crystal  space group  case  theory  theoretical energy band gap [eV]  expt.
tetragonal Ca4GeAs  P4/mmm, tetragonal  -  HISS  0.00  -
rhombohedral RbCd2BO3BrCl  R3, rhombohedral  -  HSE  4.08  -
trigonal IrSF  P3m1, trigonal  at p = 2 GPa  HSE06+D3  2.30  -
monoclinic BaCaAu2As2  C2/m, monoclinic  -  r²SCAN  0.00  -
monoclinic BiSb3Te4Br4  Cm, monoclinic  -  HSE06+D3(BJ)  1.19  -
Ti3Al2  R-3m  -  GGA-PBEsol  0.00  -
LiIn3Sb2Te2  P-4m2  -  r²SCAN0  1.75  -
rhombohedral NaBa2CsCl6  R3, rhombohedral  -  r²SCAN  5.72  -
Sn7STe6  R-3m  on the lattice of Pb7STe6  LDA  0.00  -
tetragonal HfAu2  I4/mmm, tetragonal  -  r²SCAN+SOC  0.00  -
cubic Cs2RbScF6  Fm-3m, cubic  constrained to the Cs2RbAlF6 lattice  HSE  9.44  -
AgCuIn2Te4  I-42m  +1% biaxial strain in the (001) plane  HSE  0.67  -
trigonal KCdSbBr6  P312, trigonal  -  GGA-PBEsol  2.91  -
In5AsSb4  I-4m2  -  HISS+SOC  0.19  -
tetragonal WRh2Cu  I4/mmm, tetragonal  -  r²SCAN+rVV10  0.00  -
rhombohedral RbTlPb2Cl6  R3, rhombohedral  constrained to the KTlPb2Cl6 lattice  HSE  3.64  -
Cu3PS4  P-43m  on the lattice of Cu3PSe4  vdW-DF3-opt1  0.00  -
tetragonal Na2CdSiSe4  I-42m, tetragonal  -  GGA-PBEsol  1.79  -
zincblende CdSe  F-43m, cubic  -  HSEsol  1.35  band gap 1.7 eV (zincblende, 300 K)
orthorhombic HgSe  Pnma, orthorhombic  (100) plane strained biaxially by -2.25%, remaining dimensions unchanged  r²SCAN+rVV10  0.34  unstrained HgSe (F-43m): band gap 0.0 eV (zero-gap material)
cubic FeRu3Si4  Im-3m, cubic  -  r²SCAN  0.00  -
monoclinic Bi4As2SeS3  Cm, monoclinic  -  PBEsol0  1.13  -
hexagonal InGaO3  P63/mmc  +2.25% shear strain between [0001] and [11-20]  HSE  3.26  unstrained InGaO3 (β-Ga2O3 type, C2/m): band gap 3.3 eV (approximate)
tetragonal ZnAl2Se4  I-42m, tetragonal  -  DD-r²SCANH  3.55  ZnAl2Se4 (I-4): band gap 3.52 eV (13 K, optical energy gap)